DFT results

Co8Mo(001) in I4/mmm, #139, 5.2 Å slab; DFT (PBEsol); calculated energy gap: 0.00 eV
D019 SnTi3(10-10), 15.2 Å slab; r2SCAN+SOC; E_vac − EF: 4.32 eV
HfN2Y in R-3m, #166; SevenNet-0 (machine-learned potential) (remark: without LO-TO splitting); ω_max(Γ): 456 1/cm
FePtCu2 in I-4m2, Ag substituting for Pt, 1 in 8; r2SCAN meta-GGA; DOS within ~0.4 eV of EF: 0.568 states/eV per atom; spin polarization near EF: -56.01 %; M_tot per cell: 28.61 Bohr magnetons; largest single-site spin moment (m_max): 3.331 Bohr magnetons
S3Sc8Te in I4mm, #107; DFT (PBEsol); DOS within ~0.4 eV of EF: 0.885 states/eV per atom
B19′ NiTi(100), 8.4 Å slab; r2SCAN meta-GGA; E_vac − EF: 3.10 eV
Ti5VIr6 in Immm, (001) surface, 18.2 Å film; r2SCAN meta-GGA; DOS within ~0.2 eV of EF: 0.793 states/eV per atom
Heusler TiNi2Ga in Fm-3m; r2SCAN meta-GGA; lattice constant a: 5.834 angstrom; D_calc: 7.860 g/cc; mean nearest-neighbour distance: 2.526 angstrom; minimum atomic pair distance r_min: 2.526 angstrom; vs experimental value: a = 5.88 Å (diffraction)